Relaxed structures from a DFT study of interstitial Ar in PbTiO3 (P4mm)

They can include metastable forms and reference structures, such as a clean host or a free molecule. Learned potentials proposed many of the starting structures, and made any amorphous part.

A periodic cell (ArO36Pb12Ti12, charge +2), relaxed in r2SCAN with forces of up to 0.54 eV/Å left:
61
Lattice="7.6846 -3.8423 4.4826 3.8423 7.6846 -4.4826 -3.8423 7.6846 4.4826" pbc="T T T"
O 3.845 5.778 -2.88
Ti 5.743 5.779 -2.419
Ar 1.949 5.765 -0.681
O 1.989 1.965 -0.619
O 5.787 5.776 -0.648
O 1.961 9.544 -0.629
Pb 0.167 0.106 -0.013
Pb 7.607 4.005 -0.047
Pb 0.182 11.438 0.001
Pb 3.983 3.707 0.099
Pb 4.002 7.815 0.106
Pb 3.845 11.494 0.107
O 0.127 5.765 1.2
Ti 9.633 1.931 1.305
O 7.742 1.93 1.542
O 9.628 3.854 1.541
O 5.809 -0.006 1.616
O 5.825 3.857 1.628
O 7.712 5.783 1.64
O 0.042 9.573 1.644
O 1.932 0.036 1.665
O 0.029 1.935 1.66
O 3.872 1.938 1.7
O 3.883 5.75 1.691
O 5.79 7.702 1.68
O 3.885 9.592 1.71
O 1.928 11.505 1.666
O 1.954 3.865 1.766
O 1.985 7.64 1.81
Ti 5.845 1.907 2.057
Ti 9.631 5.725 2.09
Ti 5.773 5.775 2.094
Ti 5.813 9.628 2.083
Ti 1.949 1.971 2.164
Ti 1.937 9.546 2.151
Ti 2.023 5.737 2.277
O 0.011 5.744 2.673
O 5.745 -1.853 3.822
O 5.852 1.891 3.802
O 1.917 1.906 3.944
O 5.766 5.712 3.869
O -2.158 5.768 3.95
O 1.886 9.635 3.915
O 5.849 9.619 3.92
O 2.198 5.7 4.059
Pb 7.545 -0.2 4.462
Pb 3.899 0.021 4.519
Pb 3.895 3.824 4.542
Pb 7.526 4.029 4.458
Pb 3.792 7.561 4.471
Pb -0.011 7.734 4.582
O 5.815 7.694 6.047
O 0.007 5.751 6.101
O 5.809 0.021 6.151
O 3.848 1.904 6.154
O 1.949 3.816 6.178
O 5.825 3.819 6.173
O 3.896 5.75 6.192
Ti 1.925 5.768 6.524
Ti 5.796 5.81 6.58
Ti 5.733 1.923 6.672

A periodic cell (ArO36Pb12Ti12, charge +4), relaxed in HSE06 with forces of up to 0.12 eV/Å left:
61
Lattice="7.6846 -3.8423 4.4826 3.8423 7.6846 -4.4826 -3.8423 7.6846 4.4826" pbc="T T T"
O 3.809 5.694 -2.863
Ti 5.658 5.704 -2.221
Ti 1.943 9.559 -2.231
Ar 1.9 1.965 -0.667
O 2.251 5.314 -0.604
O 5.442 5.471 -0.496
O 1.952 9.585 -0.506
Pb 0.073 7.553 0.031
Pb 3.782 11.528 0.142
Pb 11.325 3.722 0.195
Pb 7.701 3.824 0.221
Pb 3.781 7.713 0.171
Pb 7.688 7.684 0.191
Pb 3.799 4.015 0.576
O -0.087 9.569 1.297
O 1.842 11.518 1.578
O 1.947 3.838 1.73
O 5.647 3.839 1.721
O -0.044 5.736 1.695
O 1.808 7.699 1.734
O 3.744 9.597 1.732
O 5.676 -0.006 1.756
O -0.01 1.944 1.799
O 7.639 1.895 1.841
O 3.759 1.973 1.752
O 9.61 3.781 1.843
O 7.63 5.713 1.823
O 3.776 5.788 1.79
O 5.709 7.642 1.752
O 1.857 -0.049 1.914
Ti 1.75 9.696 1.994
Ti 5.79 5.827 2.146
Ti 9.626 1.745 2.166
Ti 5.721 1.856 2.243
Ti 1.793 5.824 2.24
Ti 5.644 9.633 2.159
Ti 1.848 1.825 2.318
O 0.69 10.105 3.648
O -1.98 5.848 3.833
O 5.794 -1.974 3.913
O 5.64 5.758 3.928
O 2.033 9.748 3.914
O 5.71 9.681 3.89
O 5.677 1.825 3.965
O 1.845 1.89 4.04
O 1.764 5.813 3.955
Pb 7.736 7.832 4.379
Pb 3.638 3.711 4.548
Pb 3.665 7.752 4.588
Pb 7.484 0.045 4.704
Pb -0.047 7.483 4.769
Ti 5.7 5.725 5.765
O 5.73 3.843 6.014
O 5.714 7.653 5.981
O 3.782 5.769 6.057
O 5.683 -0.028 6.235
O 3.768 1.903 6.18
O 1.867 3.833 6.194
O -0.093 5.708 6.319
Ti 5.675 1.969 6.597
Ti 1.894 5.72 6.677

A periodic cell (ArO36Pb12Ti12, charge +3, net moment 1 μB), relaxed in HSE06 with forces of up to 0.15 eV/Å left:
61
Lattice="7.6846 -3.8423 4.4826 3.8423 7.6846 -4.4826 -3.8423 7.6846 4.4826" pbc="T T T"
Pb 3.641 7.585 -4.211
O 3.766 5.718 -2.739
Ti 5.688 5.742 -2.226
Ti 1.916 9.603 -2.178
Ar 1.903 1.891 -0.638
O 1.846 5.63 -0.572
O 5.68 5.679 -0.492
O 1.927 9.602 -0.429
Pb 0.039 7.476 -0.022
Pb 0.015 11.728 -0.005
Pb 3.84 7.663 0.12
Pb 3.811 11.548 0.137
Pb 7.702 3.901 0.248
Pb 7.653 7.656 0.214
Pb -0.202 3.883 0.265
Pb 3.795 4.025 0.291
O -0.11 9.603 1.291
O 1.831 7.693 1.64
O 3.806 9.585 1.569
O 1.829 11.519 1.642
O 5.684 0.004 1.728
O -0.072 5.774 1.702
O 5.707 7.636 1.748
O 1.845 -0.035 1.84
O -0.058 1.893 1.838
O 3.758 1.908 1.841
O 7.594 1.905 1.777
O 1.846 3.828 1.839
O 5.684 3.842 1.767
O 9.534 3.823 1.826
O 7.628 5.741 1.837
O 3.775 5.785 1.762
Ti 1.831 9.6 1.764
Ti 9.503 1.821 2.186
Ti 1.825 5.747 2.196
Ti 5.724 5.775 2.152
Ti 5.665 9.612 2.15
Ti 1.881 1.884 2.321
Ti 5.653 1.897 2.264
O 0.986 9.583 3.584
O 2.289 9.681 3.725
O 5.777 -1.964 3.927
O 1.787 5.83 3.917
O 5.599 5.769 3.948
O -1.989 5.86 3.873
O 5.655 9.66 3.883
O 5.697 1.838 3.99
O 1.89 1.878 4.04
Pb 3.647 3.726 4.572
Pb 3.696 7.725 4.632
Pb -0.05 7.443 4.773
Ti 5.731 5.73 5.784
O 5.695 3.854 6.06
O 3.768 5.767 6.091
O 5.684 7.654 6.064
O 3.768 1.906 6.209
O 1.861 3.839 6.192
O 5.695 -0.022 6.295
O -0.069 5.714 6.284
Ti 5.672 1.987 6.631
Ti 1.921 5.725 6.688

A periodic cell (ArO36Pb12Ti12, charge +2), relaxed in HSE06 with forces of up to 0.23 eV/Å left:
61
Lattice="7.6846 -3.8423 4.4826 3.8423 7.6846 -4.4826 -3.8423 7.6846 4.4826" pbc="T T T"
O 3.866 5.834 -2.803
Ti 5.785 5.765 -2.31
O 5.651 5.819 -0.605
O 1.985 5.888 -0.602
O 2.011 1.989 -0.529
Ar 2.195 9.627 -0.464
Pb 7.655 3.652 -0.005
Pb 0.196 4.021 0.087
Pb 3.883 3.88 0.209
Pb 4.073 7.489 0.228
Pb -0.066 11.638 0.234
Pb -0.07 7.639 0.274
O 7.625 5.83 1.077
Ti 9.664 5.824 1.436
O 0.007 1.978 1.598
O 9.615 3.927 1.589
O 1.945 0.051 1.707
O 7.72 1.97 1.729
O 1.941 3.912 1.74
O 5.804 0.042 1.818
O 3.872 1.972 1.799
O 5.837 3.91 1.771
O 0.034 5.783 1.772
O 3.89 5.782 1.836
O 5.831 7.689 1.793
O 0.052 9.63 1.791
O 1.95 11.544 1.814
O 1.951 7.718 1.863
O 3.882 9.653 1.914
Ti 1.916 1.988 2.154
Ti 5.811 2.003 2.205
Ti 9.64 2.029 2.153
Ti -1.837 9.658 2.23
Ti 1.956 5.839 2.275
Ti 5.787 5.773 2.306
Ti 1.959 9.62 2.33
Ti 5.771 9.611 2.252
O 7.881 5.803 2.481
O 1.869 1.959 3.884
O 5.833 2.024 3.938
O -1.893 5.728 3.933
O 5.891 -1.838 4.021
O 1.952 5.783 4.012
O 5.687 5.774 4.035
O 5.837 9.585 3.977
O 1.909 9.654 4.064
Pb 3.81 0.339 4.466
Pb -3.656 7.633 4.546
Pb 3.897 3.931 4.725
Pb 3.891 7.678 4.707
Pb 0.045 7.763 4.719
Pb 0.226 4.056 4.768
O 5.769 0.026 6.098
O 3.864 1.949 6.219
O 1.976 3.911 6.322
O 5.782 3.859 6.286
O 0.071 5.82 6.315
O 3.879 5.814 6.282
O 5.799 7.744 6.263
Ti 5.786 1.906 6.69
Ti 2.005 5.85 6.732

A periodic cell (ArO36Pb12Ti12), relaxed in HSE06 with forces of up to 0.16 eV/Å left:
61
Lattice="7.6846 -3.8423 4.4826 3.8423 7.6846 -4.4826 -3.8423 7.6846 4.4826" pbc="T T T"
O 3.772 5.64 -2.593
Ti 5.735 5.726 -2.192
Ti 1.955 9.525 -2.237
Ti 1.872 5.426 -2.115
O 1.891 3.631 -1.466
Ar 1.815 1.332 -0.499
O 5.743 5.625 -0.471
O 1.912 9.554 -0.504
O 1.901 5.869 -0.387
Pb 0.28 11.587 -0.15
Pb -0.001 7.631 0.129
Pb 3.862 11.526 0.146
Pb 3.748 7.597 0.156
Pb 11.177 3.525 0.297
Pb -0.071 3.807 0.273
Pb 3.883 3.798 0.256
Pb 7.662 3.779 0.264
Pb 7.704 7.611 0.252
O -0.053 9.715 1.595
O 1.93 11.545 1.638
O -0.012 5.707 1.719
O 1.881 7.691 1.747
O 3.8 9.611 1.658
O 5.752 -0.061 1.752
O 3.821 1.836 1.843
O 7.684 1.77 1.795
O 1.901 3.747 1.787
O 9.519 3.781 1.82
O 3.834 5.712 1.767
O 7.66 5.722 1.793
O 5.734 7.636 1.807
O 0.007 1.824 1.871
O 5.773 3.754 1.851
O 1.921 -0.093 1.963
Ti 5.726 9.615 2.019
Ti 1.891 5.696 2.113
Ti 1.862 9.636 2.087
Ti 5.769 5.734 2.213
Ti 5.741 1.841 2.273
Ti 1.922 1.814 2.366
O 5.651 9.855 3.713
O 1.873 9.64 3.821
O 5.86 -2.065 3.919
O 5.755 5.676 3.948
O -1.902 5.835 3.881
O 1.861 5.767 3.852
O 5.771 1.79 3.991
O 1.921 1.871 4.084
Pb 3.651 7.822 4.356
Pb 3.909 3.852 4.614
Pb 0.162 7.405 4.727
O 5.785 7.864 5.231
O 5.76 3.773 6.075
O 1.985 3.876 6.077
O 3.893 5.849 6.063
Ti 5.767 6.269 6.078
O 3.835 1.857 6.195
O 5.718 -0.08 6.286
O 0.035 5.689 6.276
Ti 5.751 1.999 6.615
Ti 1.992 5.705 6.684

A periodic cell (ArO36Pb12Ti12, charge +4), relaxed in DD-RSH-CAM with forces of up to 0.17 eV/Å left:
61
Lattice="7.6846 -3.8423 4.4826 3.8423 7.6846 -4.4826 -3.8423 7.6846 4.4826" pbc="T T T"
O 3.807 5.694 -2.865
Ti 5.652 5.699 -2.218
Ti 1.94 9.559 -2.229
Ar 1.909 1.969 -0.675
O 2.268 5.29 -0.619
O 5.426 5.456 -0.508
O 1.948 9.586 -0.517
Pb 0.074 7.559 0.052
Pb 11.322 3.724 0.21
Pb 7.702 3.819 0.243
Pb -0.201 3.884 0.236
Pb 3.782 7.724 0.193
Pb 7.687 7.686 0.207
Pb 3.778 11.525 0.158
Pb 3.806 4.014 0.58
O -0.087 9.567 1.307
O 1.839 11.519 1.581
O 1.96 3.84 1.724
O 5.641 3.844 1.726
O -0.041 5.738 1.694
O 1.808 7.702 1.739
O 3.742 9.603 1.728
O 5.677 -0.007 1.753
O -0.012 1.944 1.809
O 7.639 1.889 1.84
O 3.76 1.977 1.751
O 9.61 3.781 1.839
O 7.625 5.715 1.829
O 3.78 5.781 1.787
O 5.706 7.64 1.76
O 1.858 -0.051 1.92
Ti 1.742 9.698 2.007
Ti 9.631 1.737 2.168
Ti 5.717 1.854 2.242
Ti 1.795 5.824 2.239
Ti 5.787 5.827 2.161
Ti 5.648 9.632 2.156
Ti 1.848 1.823 2.316
O 0.693 10.135 3.647
O -1.989 5.847 3.809
O 5.8 -1.977 3.89
O 1.761 5.815 3.942
O 5.648 5.761 3.935
O 5.718 9.689 3.872
O 2.026 9.759 3.906
O 5.677 1.814 3.953
O 1.849 1.89 4.026
Pb 7.744 7.837 4.39
Pb 3.632 3.707 4.556
Pb 3.659 7.757 4.604
Pb -0.05 7.477 4.784
Ti 5.7 5.728 5.762
O 5.73 3.844 6.002
O 3.784 5.771 6.044
O 5.713 7.652 5.974
O 5.684 -0.029 6.227
O 3.768 1.903 6.169
O 1.869 3.831 6.188
O -0.095 5.707 6.311
Ti 5.676 1.971 6.587
Ti 1.895 5.717 6.668

A periodic cell (ArO36Pb12Ti12, charge +3, net moment 1 μB), relaxed in DD-RSH-CAM with forces of up to 0.14 eV/Å left:
61
Lattice="7.6846 -3.8423 4.4826 3.8423 7.6846 -4.4826 -3.8423 7.6846 4.4826" pbc="T T T"
Pb 3.637 7.593 -4.19
O 3.763 5.722 -2.742
Ti 5.687 5.741 -2.228
Ti 1.912 9.602 -2.163
Ar 1.907 1.894 -0.646
O 1.841 5.622 -0.586
O 5.676 5.671 -0.509
O 1.924 9.599 -0.418
Pb 0.036 7.465 -0.005
Pb 0.01 11.741 0.007
Pb 3.853 7.655 0.138
Pb 3.814 11.554 0.149
Pb 7.654 7.648 0.232
Pb -0.206 3.876 0.288
Pb 7.701 3.904 0.269
Pb 3.8 4.024 0.318
O -0.113 9.604 1.282
O 1.83 7.691 1.631
O 3.805 9.586 1.552
O 1.827 11.523 1.627
O 5.687 0.003 1.734
O -0.072 5.769 1.703
Ti 1.828 9.602 1.723
O 1.846 -0.034 1.849
O 7.593 1.905 1.774
O 1.848 3.829 1.849
O 5.686 3.845 1.788
O 9.533 3.827 1.829
O 3.78 5.781 1.771
O 5.707 7.631 1.75
O -0.065 1.893 1.862
O 3.761 1.908 1.856
O 7.627 5.74 1.851
Ti 5.668 9.612 2.14
Ti 9.503 1.818 2.187
Ti 1.825 5.751 2.2
Ti 5.722 5.772 2.171
Ti 1.881 1.883 2.329
Ti 5.654 1.892 2.273
O 1.002 9.59 3.548
O 2.282 9.689 3.68
O -1.998 5.869 3.849
O 5.782 -1.972 3.904
O 1.779 5.833 3.907
O 5.663 9.67 3.858
O 5.705 1.825 3.988
O 1.895 1.878 4.036
O 5.601 5.776 3.954
Pb 3.648 3.725 4.58
Pb 3.694 7.728 4.646
Pb -0.052 7.445 4.789
Ti 5.729 5.731 5.779
O 5.696 3.856 6.052
O 3.77 5.768 6.078
O 5.681 7.655 6.057
O 3.768 1.906 6.196
O 1.863 3.838 6.18
O 5.694 -0.029 6.301
O -0.069 5.718 6.277
Ti 5.671 1.99 6.622
Ti 1.921 5.724 6.681

A periodic cell (ArO36Pb12Ti12, charge +2), relaxed in DD-RSH-CAM:
61
Lattice="7.6846 -3.8423 4.4826 3.8423 7.6846 -4.4826 -3.8423 7.6846 4.4826" pbc="T T T"
O 3.871 5.829 -2.801
Ti 5.785 5.766 -2.306
O 5.647 5.835 -0.614
O 1.98 5.887 -0.622
O 2.01 1.986 -0.539
Ar 2.198 9.634 -0.464
Pb 7.65 3.648 0.013
Pb 0.195 4.022 0.1
Pb 3.885 3.873 0.223
Pb 4.069 7.496 0.236
Pb -0.068 7.643 0.289
Pb -0.065 11.638 0.252
O 7.63 5.83 1.076
Ti 9.662 5.824 1.43
O 0.01 1.98 1.592
O 9.615 3.921 1.582
O 1.947 0.047 1.7
O 7.718 1.97 1.73
O 1.944 3.915 1.731
O 5.805 0.035 1.825
O 3.874 1.97 1.784
O 5.837 3.91 1.773
O 0.037 5.786 1.766
O 3.893 5.787 1.827
O 5.829 7.692 1.794
O 0.053 9.631 1.804
O 1.952 11.547 1.826
O 1.95 7.72 1.87
O 3.885 9.653 1.921
Ti 1.916 1.987 2.142
Ti 9.639 2.03 2.148
Ti 5.81 2.002 2.202
Ti -1.835 9.657 2.233
Ti 1.958 5.841 2.273
Ti 5.789 5.774 2.304
Ti 1.963 9.621 2.334
Ti 5.768 9.61 2.263
O 7.876 5.804 2.467
O 1.875 1.957 3.856
O 5.829 2.028 3.922
O -1.897 5.725 3.911
O 5.888 -1.84 4.023
O 1.946 5.772 3.995
O 5.681 5.773 4.02
O 5.838 9.579 3.975
O 1.916 9.651 4.054
Pb 3.807 0.343 4.484
Pb -3.653 7.629 4.56
Pb 3.899 3.93 4.74
Pb 3.892 7.677 4.722
Pb 0.049 7.765 4.734
Pb 0.228 4.053 4.787
O 5.769 0.033 6.088
O 3.859 1.95 6.222
O 1.975 3.914 6.328
O 5.785 3.861 6.279
O 0.074 5.818 6.314
O 3.873 5.813 6.287
O 5.798 7.74 6.259
Ti 5.784 1.903 6.682
Ti 2.001 5.849 6.74

A periodic cell (ArO36Pb12Ti12), relaxed in DD-RSH-CAM:
61
Lattice="7.6846 -3.8423 4.4826 3.8423 7.6846 -4.4826 -3.8423 7.6846 4.4826" pbc="T T T"
O 3.767 5.642 -2.59
Ti 5.731 5.73 -2.194
Ti 1.956 9.527 -2.228
Ti 1.874 5.412 -2.1
O 1.901 3.633 -1.473
O 5.744 5.616 -0.487
O 1.912 9.567 -0.505
O 1.903 5.867 -0.391
Pb 0.282 11.597 -0.138
Pb -0.007 7.626 0.145
Pb 3.746 7.596 0.171
Pb 3.867 11.528 0.16
Pb 11.162 3.523 0.307
Pb -0.061 3.795 0.292
Pb 3.883 3.79 0.287
Pb 7.665 3.779 0.295
Pb 7.695 7.61 0.261
O -0.057 9.722 1.58
O 1.927 11.552 1.638
O 5.755 -0.057 1.748
O -0.008 5.697 1.717
O 1.877 7.691 1.733
O 3.802 9.615 1.651
O 7.684 1.769 1.808
O 1.904 3.747 1.796
O 9.519 3.798 1.815
O 3.836 5.713 1.769
O 7.654 5.723 1.802
O 5.733 7.631 1.804
O 0.006 1.832 1.885
O 3.823 1.837 1.858
O 5.774 3.757 1.856
O 1.922 -0.09 1.961
Ti 5.73 9.613 2.013
Ti 1.891 5.696 2.116
Ti 1.864 9.641 2.071
Ti 5.765 5.739 2.228
Ti 5.74 1.837 2.281
Ti 1.922 1.811 2.372
O 5.661 9.85 3.695
O 1.853 5.782 3.84
O 1.87 9.643 3.789
O 5.866 -2.063 3.89
O -1.905 5.823 3.861
O 5.775 1.775 3.986
O 5.75 5.685 3.954
Ar -2.035 9.022 3.965
O 1.918 1.867 4.081
Pb 3.645 7.847 4.357
Pb 3.918 3.848 4.625
Pb 0.161 7.406 4.745
O 5.778 7.872 5.231
O 5.76 3.738 6.066
O 1.989 3.875 6.077
O 3.901 5.853 6.057
Ti 5.768 6.292 6.069
O 3.833 1.85 6.185
O 5.719 -0.092 6.273
O 0.036 5.691 6.27
Ti 5.751 1.974 6.608
Ti 1.998 5.708 6.669

A periodic cell (ArO36Pb12Ti12, charge +2), relaxed in DD-RSH-CAM with forces of up to 0.14 eV/Å left:
61
Lattice="7.6846 -3.8423 4.4826 3.8423 7.6846 -4.4826 -3.8423 7.6846 4.4826" pbc="T T T"
Pb 3.621 7.531 -4.212
O 3.811 5.702 -2.747
Ti 5.733 5.75 -2.214
O 1.891 5.62 -0.598
O 1.994 9.577 -0.588
Ar 1.717 1.893 -0.467
O 5.7 5.69 -0.496
Pb 0.129 7.42 -0.014
Pb 0.113 11.729 -0.007
Pb 7.636 3.803 0.224
Pb 7.624 7.614 0.238
Pb 3.79 7.668 0.232
Pb 3.77 11.485 0.217
Pb 3.892 3.916 0.273
O 0.065 9.574 1.068
O 5.741 -0.048 1.726
O 7.644 1.858 1.742
O -0.03 5.738 1.711
O 1.867 7.66 1.747
O 1.856 11.489 1.744
O -0.025 1.877 1.8
O 3.79 1.873 1.825
O 5.731 3.826 1.794
O 9.551 3.769 1.783
O 3.822 5.73 1.787
O 7.626 5.734 1.809
O 5.726 7.637 1.797
O 3.795 9.568 1.778
O 1.881 -0.045 1.858
O 1.893 3.797 1.876
Ti 9.561 1.793 2.167
Ti 5.679 1.865 2.199
Ti 1.873 5.696 2.242
Ti 5.747 5.745 2.226
Ti 9.622 5.726 2.211
Ti 1.908 9.588 2.232
Ti 5.72 9.594 2.184
Ti 1.858 1.873 2.335
O -0.186 9.568 2.453
O 5.807 -1.96 3.89
O 5.755 1.823 3.918
O -1.942 5.819 3.861
O 5.746 9.628 3.907
O 5.665 5.729 3.998
O 1.829 5.753 3.952
O 2.026 9.597 3.959
O 1.864 1.874 4.055
Pb 3.679 3.701 4.578
Pb 3.683 7.793 4.562
Pb 7.445 0.082 4.709
Pb 0.025 7.52 4.752
Ti 5.711 5.728 5.888
O 5.766 3.833 6.062
O 3.844 5.713 6.1
O 5.766 7.616 6.073
O 5.71 -0.005 6.241
O 3.801 1.905 6.222
O 1.891 3.806 6.208
O -0.034 5.717 6.275
Ti 5.723 1.975 6.627
Ti 1.929 5.71 6.667
